How well do first-principles methods describe gamma-CuBr (F-43m)?

TO phonon
- measured: 16.8 meV, or 136 cm⁻¹ (zincblende, 4 K)
- calculated, DFT (LDA): 159 cm⁻¹
- calculated, optB86b-vdW: 132 cm⁻¹
- calculated, RPBE: 95.1 cm⁻¹
- calculated, DFT-PBEsol: 144 cm⁻¹
- calculated, PBE0: 126 cm⁻¹
- calculated, DFT-PBE: 118 cm⁻¹
- calculated, DFT (r2SCAN): 132 cm⁻¹
- calculated, PBE+D3: 140 cm⁻¹
- calculated, HSEsol: 143 cm⁻¹
- calculated, PET-OMAD, harmonic, on a structure that the potential relaxed and DFT didn't: 143 cm⁻¹
- calculated, hybrid DFT (HSE06): 126 cm⁻¹
- calculated, HSE06+D3: 149 cm⁻¹
- calculated, BLYP: 93.7 cm⁻¹
- calculated, optB88-vdW: 126 cm⁻¹

Debye temperature
- measured: 207 K (300 K)
- measured: 163 K (from elastic constants, from the elastic constants measured by Hanson et al.)
- measured: 161 K (single crystal, calorimetric, adiabatic calorimetry from 5 K)
- calculated, DFT (LDA): 164.2 K
- calculated, PBE+U: 177.7 K
- calculated, rSCAN: 173.2 K
- calculated, PET-MAD-S 1.6 (machine-learned potential): 172.1 K
- calculated, PET-OMat-S (machine-learned potential): 183.2 K
- calculated, PBE+D3: 155.7 K
- calculated, GFN1-xTB (tight binding): 180 K
- calculated, r²SCAN+D4: 171.4 K
- calculated, DFT-PBEsol: 180.9 K
- calculated, DFT (r2SCAN): 175.1 K
- calculated, AM05: 173.1 K
- calculated, DFT-PBE: 178.1 K
- calculated, PET-OMAD-S+D3(BJ) (machine-learned potential): 152.4 K
- calculated, MACE-MPA-0 (machine-learned potential): 179.6 K

Formation energy
- measured: -104.6 kJ/mol, or -0.5421 eV/atom (formation enthalpy, sphalerite)
- measured: -105 kJ/mol, or -0.544 eV/atom (formation enthalpy, single crystal, 298.15 K)
- measured: -104 kJ/mol, or -0.539 eV/atom (formation enthalpy, 298 K)
- measured: -25.3 kcal/mol, or -0.549 eV/atom (formation enthalpy, 298 K)
- calculated, r²SCAN-L: -0.284 eV/atom
- calculated, r²SCAN+D3: -0.28 eV/atom
- calculated, DFT (LDA): -0.465 eV/atom
- calculated, revTPSS: -0.063 eV/atom
- calculated, RPBE: -0.227 eV/atom
- calculated, SCAN: -0.288 eV/atom
- calculated, PBE0: -0.52 eV/atom
- calculated, PW91: -0.299 eV/atom
- calculated, hybrid DFT (HSE06): -0.513 eV/atom
- calculated, DFT-PBE: -0.244 eV/atom
- calculated, BLYP: -0.343 eV/atom
- calculated, HSE06+D3: -0.39 eV/atom
- calculated, DFT (r2SCAN): -0.33 eV/atom
- calculated, DFT-PBEsol: -0.333 eV/atom